## EuAuSb (#194)
r2SCAN results
longitudinal elastic wave velocity: 3.14 km s⁻¹
transverse elastic wave velocity: 1.74 km s⁻¹
θ$_{D}$: 190 K

## hcp scandium (#194)
SCAN results
longitudinal elastic wave velocity: 5.83 km s⁻¹
transverse elastic wave velocity: 3.36 km s⁻¹
θ$_{D}$: 379 K
experimental value: longitudinal speed of sound 5.57 km/s (polycrystal, transducer transit time), transverse speed of sound 3.07 km/s (polycrystal, transducer transit time), Debye temperature 345.3 K (α, hcp, at 0 K)

## YNi$_{2}$B$_{2}$C (yttrium nickel borocarbide) (#139)
r²SCAN+rVV10 results
longitudinal elastic wave velocity: 7.04 km s⁻¹
transverse elastic wave velocity: 3.65 km s⁻¹
θ$_{D}$: 547 K
experimental value: Debye temperature 490 K (calorimetric, specific heat)

## Ni$_{2}$ZrSn (#225)
BEEF-vdW results
longitudinal elastic wave velocity: 4.92 km s⁻¹
transverse elastic wave velocity: 2.36 km s⁻¹
θ$_{D}$: 309 K
experimental value: Debye temperature 318 K (Heusler)